DFT results

DFT (PBEsol) gives trigonal ordered Rb0.5K0.5PbP in P3m1, trigonal (remark: without LO-TO splitting) a highest zone-center phonon of 275 cm⁻¹.
DFT-LDA predicts that SnSe2 in Pa-3 has a volume of 27.7 Å³ per atom. In experiments on SnSe2 (P-3m1), the volume is 25.74 Å³/atom (diffraction).
rVV10 predicts that Kr in P63/mmc (at 0.5 GPa) has a volume of 39.3 Å³ per atom.
DFT (PBEsol) predicts that CsLiTlBi in R3m (remark: without LO-TO splitting) has a highest zone-center phonon of 319 cm⁻¹.
DFT (PBEsol) predicts that trigonal ordered W0.5Mo0.5O3 in P3m1, trigonal has a formation energy of -2.07 eV per atom.
r2SCAN+D3(BJ) predicts that Pt3ZrTeSe7 in P3m1 (+1.5% uniaxial strain along [11-20]) has a density of states within about 0.4 eV of the Fermi level of 0.246 states/eV per atom, an energy relative to the unstrained cell of 1.923 meV/atom and a uniaxial stress, positive in tension of 1.722 GPa.
MACE-MPA-0 (machine-learned potential) gives triclinic ordered BeGeP0.5Sb0.5As in P1, triclinic (P1 configuration, 58% heteroatomic pairs) a formation energy of -0.11 eV per atom.
optB86b-vdW predicts that monoclinic Zn2Ge3 in C2/m, monoclinic (at the lattice parameters of Mg2Ge3) has a density of states within about 0.2 eV of the Fermi level of 0.456 states/eV per atom.